Compound, Space group, experiment, Functional, Result
La6FeSn2S14, P3, -, r²SCAN, net magnetization 0.17 μB per atom
C14H10Br2N2, P21/c, -, r2SCAN+rVV10, density of states effective mass for electrons 3.7 m0; CB effective density of states at 300 K 1.8e+20 per cm³; energy separation to the next conduction band 0.00 eV; effective mass of a hole (m*h) 8.3 m0; hole density-of-states effective mass 6.8 m0; valence-band effective DOS at 300 K 4.4e+20 per cm³
MnO2, P42/m, "MnO2 (pyrolusite, P42/mnm): refractive index = 2.4 (at 589 nm)", r2SCAN+U shifted to the HSE06 gap, RI (long-wavelength limit) 2.23; ion-clamped dielectric constant 4.95; index of refraction at 589 nm 2.36; long-wavelength birefringence 0.176; 589 nm birefringence 0.195; V-number 12
GaBa2GeN, P21/m, -, r2SCAN+rVV10, modulus of elasticity in shear 25.9 GPa; Young's modulus (Y) 65.5 GPa; Poisson's ratio 0.26; density ρ 5.39 g/cm³; B 45.3 GPa; universal anisotropy index A^U 0.47
Cs2GeI2Br4, I4/mmm, -, r2SCAN+rVV10, number of 5p electrons per cesium atom in filled states 6.0; centre of gravity of the occupied Cs 5p states with respect to the top of the valence band -7.09 eV; number of 4s electrons per germanium atom in filled states 1.3; centre of gravity of the occupied Ge 4s states with respect to the top of the valence band -8.83 eV; number of 4p electrons per germanium atom in filled states 2.1; number of 5p electrons per iodine atom in filled states 5.3
ZnMo4Nb5, P4/mmm, -, r²SCAN, distance between the nearest niobium and molybdenum atoms 2.75 Å; distance between the nearest niobium and zinc atoms 2.76 Å
Li2GeO3, Cmc21, "refractive index = 1.7 (at 589 nm), refractive index = 1.73 (orthorhombic, at 589 nm)", r2SCAN shifted to the HSE06 gap, refractive index at 589 nm for light polarized along a 1.71; index of refraction along b at a wavelength of 589 nm 1.68; RI at 589 nm (along c) 1.69
Pd5Ni7, C2/m, -, r²SCAN, C44 63.8 GPa; C55 32.0 GPa; C66 87.6 GPa; C15 -5.3 GPa; C25 0.3 GPa; C35 3.4 GPa
ZnAu2MgSr, I-4m2, -, r²SCAN, distance between the nearest gold and zinc atoms 2.69 Å; distance between the nearest magnesium and gold atoms 2.69 Å; distance between the nearest strontium and gold atoms 3.33 Å
Ga9In2Mg, P4/mmm, -, r²SCAN, heat of formation 0.08 eV atom⁻¹
MoSc2O6, P42/mnm, -, r2SCAN shifted to the HSE06 gap, RI (long-wavelength limit) 2.34; ion-clamped dielectric constant 5.50; index of refraction at 589 nm 2.47; long-wavelength birefringence 0.084; 589 nm birefringence 0.078; V-number 13
Pt5GaSn, P4/mmm, -, r²SCAN, "abs. cross section per particle volume (small sphere in water, 400–700 nm) 13 μm²/μm³; abs. cross section per particle volume (small sphere in water, 700–1350 nm) 3.4 μm²/μm³"
K2PtC4N4Cl2, P21/c, volume = 20.15 Å³/atom (diffraction), r²SCAN, volume 20.2 A^3/atom
K3CeBi2S6, C2/m, -, r2SCAN+rVV10 shifted to the HSE06 gap, energy at which direct absorption first reaches 1 per micrometre 4.95 eV; computed onset–gap separation (E_onset − E_gap) 1.95 eV; energy at which direct absorption first reaches 10 per micrometre 5.12 eV; direct absorption coefficient at 589 nm 0.00 per μm; limiting efficiency of a 0.5-micrometre-thick solar cell based on the direct absorption spectrum 1.2 %
Zn7CuLa2, P-4m2, -, r²SCAN, "abs. cross section per particle volume (small sphere in water, 400–700 nm) 24 μm²/μm³; abs. cross section per particle volume (small sphere in water, 700–1350 nm) 4.4 μm²/μm³"
Sn6NiSc2, Cmmm, -, r²SCAN, N(EF) 0.31 per eV per atom